Calculated properties

Compound & Space group & Functional & Volume [Å^3/atom] & experiment \\
\hline
bismuth uranate (Bi2UO6) & P-3m1 & r2SCAN+rVV10 & 13.8 & - \\
lithium lanthanum telluride LiLaTe2 & Pnma & GGA-PBE & 31.2 & - \\
FH3NP & P2_1/c & r2SCAN+D4 & 11.0 & - \\
AgHgIS & Pna2_1 & r2SCAN+rVV10 & 29.0 & AgHgIS (Pmma): volume = 29.06 Å³/atom (diffraction) \\
KAl(CO3)2 & C2/c & r2SCAN+rVV10 & 10.9 & - \\
Cl3Li5O & P6_3/mcm & r²SCAN & 14.2 & - \\
cesium zinc manganese fluoride Cs2ZnMnF6 & P4/mmm & r²SCAN & 15.6 & - \\
LiPt2Zn intermetallic & Fm-3m & r²SCAN & 13.3 & - \\
ZrAl intermetallic & P-6m2 & r²SCAN & 19.3 & - \\
Si3O5(OH)2 & C2 & r²SCAN & 12.0 & - \\
lanthanum vanadium fluoride LaVF7 & Pmmn & r2SCAN+rVV10 & 12.6 & - \\
titanium tantalum telluride TiTaTe & P4/nmm & r2SCAN+rVV10 & 21.2 & - \\
Mn(OH)3·H2O & Pc & r²SCAN & 7.2 & - \\
strontium gadolinium aluminum oxide Sr2GdAlO5 & Ima2 & r²SCAN & 13.7 & - \\
triclinic CaGe2O5 & - & r²SCAN & 11.4 & volume = 11.35 Å³/atom (diffraction) \\
sodium barium iron oxide NaBaFe2O6 & P1 & r²SCAN & 11.8 & - \\
KTi(SO4)2·H2O & P2_1/m & r2SCAN+U & 12.0 & volume = 11.88 Å³/atom (150 K, diffraction) \\
Ti2MoSn intermetallic & Fm-3m & r²SCAN & 17.0 & - \\
potassium aluminum tetrafluoride (KAlF4) & P4/mbm & r²SCAN & 13.0 & volume = 13.06 Å³/atom (diffraction) \\
B4H8N2O7 & Fdd2 & r2SCAN+rVV10 & 8.4 & - \\
MnSSb & P2_1/c & GGA-PBE & 17.6 & - \\
V2O5 & C2/m & r²SCAN & 13.3 & V2O5 (Pmmn): volume = 12.91 Å³/atom (diffraction) \\
barium lutetium zinc oxide BaLu2ZnO5 & Imm2 & r²SCAN & 13.4 & - \\
cadmium zinc vanadium oxide CdZnV4O8 & I-4 & HSE06 & 11.2 & - \\
lithium beryllium arsenide LiBeAs & R3m & r²SCAN & 13.9 & LiBeAs (P4/nmm): volume = 14.57 Å³/atom (diffraction) \\
ZrCl2 & P2/m & r2SCAN+D4 & 25.2 & ZrCl2 (R3m): volume = 21.33 Å³/atom (diffraction) \\
CaPt2In intermetallic & Cmc2_1 & r²SCAN & 20.3 & - \\
sodium tantalum vanadium oxide Na2Ta2V2O11 & R-3m & r2SCAN+U & 13.7 & - \\
potassium tetrabromoplatinate (K2PtBr4) & P4/mmm & r²SCAN & 34.0 & - \\
filled skutterudite LaOs4P12 & Im-3 & r²SCAN & 15.7 & - \\
bcc elemental iron & Im-3m & r²SCAN & 11.8 & volume = 11.73 Å³/atom (diffraction) \\
C2CuK2O8Sr2 & Cmce & r²SCAN & 13.4 & - \\